1. monoclinic SnC2O4 (#15): r²SCAN+rVV10 unit-cell parameter a 10.26 Å, cell parameter along the b axis 5.425 Å, mass per unit volume 3.680 g/cm3, avg. NN distance rNN 1.391 Å, conventional unit-cell parameter β 124.8 ° [measured: a = 10.35, b = 5.49, c = 8.21 Å (powder X-ray diffraction, on the paper's own axes)]
2. trigonal HfZr2SiC4 (#156), (11-20)-plane biaxial strain: +0.75%: SevenNet-l3i5+D3(BJ) (machine-learned potential) strain energy 1.119 meV atom⁻¹, average of the two in-plane principal stresses (tension taken as positive) 1.641 GPa